Computed values

* Sb1 Sc2 Se1 [Pbam]: r2SCAN meta-GGA bulk modulus B 78 GPa
* Ba3 O4 Zn1 [Cmm2]: HSE06 hybrid DFT theoretical E$_g$ 2.29 eV
* Bi1 Li1 Se2 [Fd$\bar{3}$m]: G₀W₀@r2SCAN (with r2SCAN's spin-orbit coupling added) theoretical min. direct gap (G0W0, incl. SOC) 1.81 eV, lowest direct bandgap relative to the fundamental bandgap (one-shot GW with spin-orbit interaction) 0.27 eV
* ordered ZnSe$_{0.125}$S$_{0.875}$ [Pmn2$_1$]: r2SCAN+rVV10 bulk modulus B 79 GPa
* Sr2Si5N8 [Pmn21]: PBEsol ΔSCF, scaled to measurement energy of the first 4f→5d absorption band of Ce³⁺ 2.89 eV, emission energy E$_{em}$ of the 5d → 4f transition of Ce³⁺ 2.54 eV
* c-boron nitride (110): r2SCAN+rVV10 VBM depth below vacuum 6.95 eV
* CuNb2O6 [P21/c], (201) surface: r2SCAN meta-GGA VBM depth below vacuum 8.05 eV
* Rh2TiIn [I4/mmm]: r2SCAN meta-GGA formation energy from the elements -0.77 eV atom⁻¹